Simulation summary

crystal	symmetry	system	method	remark	result	experiment
Hf4TiB5	Immm	-	PET-OMat-S (machine-learned potential)	-	lowest optical phonon at the zone centre (negative if imaginary) 78.51 cm⁻¹	-
PbBr2	-	sheet, biaxially strained in plane by +4.8%	GGA-PBEsol	-	electron affinity 4.45 eV	-
TiO2-II	-	(100) biaxial strain, ε = -0.75%	GGA-PBE	-	volume 10.4 Å³ per atom	unstrained TiO2 (P42/mnm): volume = 10.39 Å³/atom (300 K, diffraction)
CaAg	Cmcm, no. 63	(001) biaxial strain, ε = +0.5%	r²SCAN	-	volume 27.0 Å³ per atom	unstrained CaAg (Cmcm): volume = 27.22 Å³/atom (diffraction)
Ge3Sn	P-4m2, no. 115	(100) biaxial strain, ε = -2%	GGA-PBE	-	computed band gap 0.00 eV	-
CoZn2V2O8	C2/c, no. 15	-	PBE+U	-	volume 10.6 Å³ per atom	-
bct Sn	I4/mmm	started as Immm	GGA-PBEsol	-	volume 26.0 Å³ per atom	volume = 29.51 Å³/atom (diffraction)
SrCaMn2Bi4	P4mm	-2.4% uniaxial strain along [100]	PET-OMat-S (machine-learned potential)	not the ground state	volume 28.8 Å³ per atom	-
AuCuSnBi	P2/m, no. 10	[010] axis strained uniaxially by -1.6%	GGA-PBE	doubtful	uniaxial stress, positive in tension -0.698 GPa	-
BaZrS3	P63/mmc, no. 194	-	SevenNet-0 (machine-learned potential)	-	energy of formation -1.77 eV per atom	-
alpha-SnTe	-	-	r²SCAN	-	volume 32.9 Å³ per atom	SnTe (Fm-3m): volume = 31.45 Å³/atom (diffraction)
Li8S	Immm, no. 71	-	GGA-PBEsol	-	volume 20.5 Å³ per atom	-